Compound, Space group, System, Functional, Remark, Calculated band gap [eV], experiment
LaBiAl2O6, Pmc21, -, r2SCAN meta-GGA, -, 4.22, -
NbSiO4, I41/amd, -, DFT (PBE), -, 0.41, -
Cs2CdI2Cl2, I4/mmm, -, HSE06 hybrid DFT, -, 3.39, -
Na2SrCdAs2, Pmc21, -, HSE06 hybrid DFT, -, 0.72, -
Li2BeF4 (FLiBe), P-3m1, -, DD-r2SCANH, -, 15.26, -
AsN (arsenic nitride), Pca21, -, HSE06 hybrid DFT, -, 2.34, -
KLuI4, P2/c, -, HSEsol, -, 4.34, -
Na2CaO2, P-3m1, -, HSE06 hybrid DFT, -, 4.36, -
Rb2Cr3Te4, Ibam, -, r2SCAN+rVV10, -, 0.00, -
Ba2SrMoO6, R-3, -, HSE06 hybrid DFT, -, 3.72, -
RbOH·4H2O, Imm2, -, r2SCAN+rVV10, -, 5.20, -
Rb2PbThF8, Pm, -, HSE06 hybrid DFT, -, 6.61, -
vacancy-ordered double perovskite rubidium hexaiodoplatinate, -, start: r²SCAN, GW (G0W0 from r2SCAN), -, 1.75, band gap = 1.33 eV (powder)
beta-boron oxide, Cmc21, -, r2SCAN0, -, 11.99, B2O3 (phase not stated): band gap = 9.0 eV
MgInF3, Pm-3m, -, HSE06 hybrid DFT, -, 3.67, -
ScAgGe, F-43m, -, HSE06 hybrid DFT, -, 0.00, -
BaHo2ZnO5, I4/mcm, -, DFT (PBE), 4f levels left out, 3.38, -
Ca3Ge4B12, P2/m, -, DFT (PBE), -, 0.00, -
ordered Cs0.5K0.5H, I41/amd, start: HSE06, GW (G0W0 from HSE06), -, 5.45, -
Rb2TiN2, Ibam, -, HSE06 hybrid DFT, -, 2.52, -
NaZnAs, P-6m2, -, HSE06 hybrid DFT, -, 0.76, -
Bi2Ge3Te6, Cm, -, HSE06 hybrid DFT, -, 0.66, "Bi2Ge3Te6 (R-3m): band gap = 0.24 eV (0 K, intrinsic conductivity against temperature)"
K2BaMgBi2, Pmc21, -, HSE06 hybrid DFT, -, 0.55, -
NaCaSb, F-43m, -, HSE06 hybrid DFT, -, 2.20, -
BaSiO3 (barium metasilicate), P21, -, PBE0, -, 6.82, -
Na3Y(CO3)3, Ama2, -, HSE06 hybrid DFT, -, 6.86, -
LiAg3Sn2Te4, P4mm, -, HSEsol, -, 0.12, -
Cr2O3F3, Fdd2, -, r2SCAN+rVV10, -, 0.38, -
Cs3TlPb4, Pmmn, -, HSE06 hybrid DFT, -, 0.75, -
Ac2ZrS5, Pbam, -, r2SCAN meta-GGA, -, 0.62, -
Cd3Tl2Sb3, C2/m, -, HSE06 hybrid DFT, -, 0.39, -
Cs3Sb7, P63, -, HSE06 hybrid DFT, -, 1.73, -